Calculated properties

We ran r²SCAN on Co₄CuAg₅Al₄ (space group P-1, No. 2) and found that its cell volume per atom is 14 Å³ per atom.
When Zr6MoWN12 (space group Cm) is calculated with HSE06, the cell volume per atom is 12 Å³ per atom.
We ran LDA on elpasolite Cs₂NaYCl₆ and found that its cell volume per atom is 28 Å³ per atom. Experimentally, it has a volume of 30.97 Å³/atom (diffraction).
When ZrTiSi2O8 (space group I-4m2) is calculated with PBEsol, the cell volume per atom is 10 Å³ per atom.
When Li₂ZnSiS₂Te₂ (space group C2, No. 5) is calculated with HSE06, the cell volume per atom is 23 Å³ per atom.
We ran r²SCAN-L on Ti3Pt (space group Pm-3n) and found that its cell volume per atom is 16 Å³ per atom. Experiment gives Ti3Pt (Pm-3n) a volume of 15.91 Å³/atom (diffraction).
When TiNb₂Ge (space group Cmcm, No. 63) is calculated with r²SCAN+D3(BJ)-ATM, the cell volume per atom is 17 Å³ per atom.
We ran rigid-ion Morse (force field) on ZrSiO₄ (space group C2/c, No. 15) and found that its cell volume per atom is 10 Å³ per atom. Measurements on ZrSiO4 (I41/amd) find a volume of 10.86 Å³/atom (diffraction).
We ran r²SCAN on BaTeI (space group Immm) and found that its cell volume per atom is 45 Å³ per atom.
We ran r²SCAN+D3(BJ) on NdTe₃ (space group Cmcm, No. 63) and found that its cell volume per atom is 31 Å³ per atom. As measured, NdTe3 (Ama2) has a volume of 30.64 Å³/atom (diffraction).
When CaAg₃Ga₃ (space group P2₁/m, No. 11) is calculated with PBEsol, the cell volume per atom is 18 Å³ per atom.
We ran PET-OMat-S+D3(BJ) (machine-learned potential) on NaAgInGaTe₄ (space group I-4, No. 82) and found that its cell volume per atom is 33 Å³ per atom.